Zr₂As (110) (space group #129) by r2SCAN+rVV10 => surface formation energy 1.74 J/m2
Sn₃Na₄GeP₄ (0001) (space group #156) by r2SCAN+rVV10 => surface formation energy 0.56 J/m2
CoHPO₃·H₂O (space group #40) by r2SCAN+U+rVV10 => calculated bandgap energy 3.55 eV
W₇Li₅Si₄N₁₈ (space group #156) by r²SCAN (remark: the magnetic order is undecided) => magnetic moment per atom 0.04 μB per atom
GaReSi (space group #43) by r2SCAN+rVV10 => formation enthalpy -0.21 eV/atom
Sn₂PbO₄ (space group #135) by r²SCAN => calculated lowest direct bandgap 0.50 eV
YNiTl (space group Pmma), (201) surface, no spin by r²SCAN => work function Φ 3.54 eV
TlCaAl3Si5O16 (space group P-1), (001) surface by r2SCAN+rVV10 => adsorption energy of H₂O calculated with this run's functional -0.61 eV
AlGaO₃ (space group #33) by HSE06 => calculated bandgap energy 5.37 eV [experiment: AlGaO3 (alloy, R-3c): band gap = 6.45 eV (film, XPS energy-loss onset)]
Al3CrVSiO12 (space group P-1) by r²SCAN => shear modulus G 61 GPa, elastic modulus 155 GPa
Sc₅NaN₅ (space group #123) by r²SCAN => volume per atom 12.9 A^3/atom
Bi₈Ag₇CsF₃₂ (111) (space group #44) by r²SCAN => surface formation energy 0.31 J/m2